Computed values

Compound	Space group	Case	measured	Theory	Remark	Result
spinel magnesium indium sulfide	-	-	volume 21.80 Å³/atom (diffraction)	DFT (PBEsol)	-	volume 22.2 Å³/atom
CoNiPt	Imm2	(010) face, slab thickness = 8.9 Å	-	DFT (PBEsol)	-	computed band gap 0.00 eV
ordered Ge0.125Si0.875	R3	V_Ge[0], 32-atom supercell, Si-rich conditions	-	PET-OMAD-S (machine-learned potential)	-	formation energy 2.43 eV
E-phase NiSiTi	-	-	-	DFT (r2SCAN)	-	formation energy -0.87 eV/atom
Hg2Pr	P6/mmm	-	-	DFT (PBE)	not the ground state	volume 25.8 Å³/atom
LiBGeO4	I-4	(100) surface, 11.4 Å film	-	DFT-LDA	-	ionization potential 7.52 eV
AlAs2In2P	Cm	(010) face, slab thickness = 6.3 Å	-	HSE06@PBE	-	ionization potential 5.59 eV
orthorhombic OsB2	Pmmn	(100) surface, 5.7 Å film	-	DFT (PBE)	-	density of states within about 0.2 eV of the Fermi level 0.339 states/eV per atom
1T-SnSe2	P-3m1	sheet, 4 layers	bulk SnSe2 (CdI2 type, P-3m1): smallest direct gap 1.62 eV (single crystal, 300 K, forbidden direct transitions, optical absorption edge)	rev-vdW-DF2	-	computed smallest direct gap 0.784 eV
Cd2Hg3Te6Zn	P3m1	Cd_Hg[0] (site 2 of 3), 36-atom supercell	-	DFT (r2SCAN)	-	mean outward shift of the defect site's first shell of neighbours -0.005 Å; largest shift of a host atom 0.009 Å
cubic perovskite cesium calcium chloride	Pm-3m	-	refractive index 1.603 (at 589 nm)	DFT (PBEsol)	-	mean electronic relative permittivity 2.747; long-wavelength refractive index (mean over directions) 1.657; birefringence (extraordinary less ordinary index) 0.000
rhombohedral bismuth ferrite	R3c	Co_Fe, 1 out of 6	-	DFT (r2SCAN)	-	net spin moment of the cell 1 μB; largest spin moment on one atom 3.746 μB
ordered Ta0.5Nb0.5	P4/nmm	Hf_Ta (next to 4 Nb and 4 Ta), 25% Hf doping	-	SCAN	-	density of states within about 0.4 eV of the Fermi level 1.395 states/eV per atom
AlH3	R-3c	(11-20) surface, 9.0 Å film	-	PET-OMAD-S+D3(BJ) (machine-learned potential)	-	surface energy 0.95 J/m2
N2O6Zn	Pa-3	In_Zn, 1 out of 4	-	DFT (PBEsol)	-	substitution energy 1.49 eV
AgInTe2	R-3m	-	AgInTe2 (I-42d): formation enthalpy -115.1 kJ/mol (powder, 298 K, solid-state EMF at 420-489 K)	MACE-MPA-0 (machine-learned potential)	-	formation energy -0.22 eV/atom
ordered In0.4Ga0.6P	Cm	-	-	DFT (PBE)	-	lattice constant a 13.30 Å; lattice constant b 4.012 Å; lattice constant c 9.857 Å; β of the conventional cell 119.3 °
N3TaVW	P-6	-	-	DFT (PBEsol)	-	formation energy -1.01 eV/atom
MgZr2O5	Cmcm	-	-	SevenNet-0+D3(BJ) (machine-learned potential)	-	lowest optical phonon at the zone centre (negative if imaginary) 81.99 cm⁻¹
Si3C2Ge	I-4m2	(100) surface, 4.9 Å film	-	PBE+D3(BJ)	doubtful: it includes the strain energy of another functional's geometry	surface energy 1.73 J/m2
rhombohedral chromium(III) chloride	-	two-dimensional structure, 2L	CrCl3 (2D monolayer of edge-sharing CrCl6 octahedra, R-3): band gap 2.68 eV (monolayer, film, 4.3 K, scanning tunnelling spectroscopy)	hybrid DFT (HSE06)	-	computed band gap 3.71 eV
CGe3	R3m	(11-20) face, slab thickness = 5.5 Å	-	DFT (PBEsol)	-	work function 4.69 eV
2H-silicon carbide	-	B_C, (0001)-oriented, in-plane biaxial strain of +1.5%, 1 of 18 sites doped	-	DFT (r2SCAN)	doubtful: it includes the strain energy of another functional's geometry	substitution energy 2.40 eV
cadmium chloride	R-3m	two-dimensional structure, 1 layer thick	-	PBEsol+D3	-	ionization potential 8.04 eV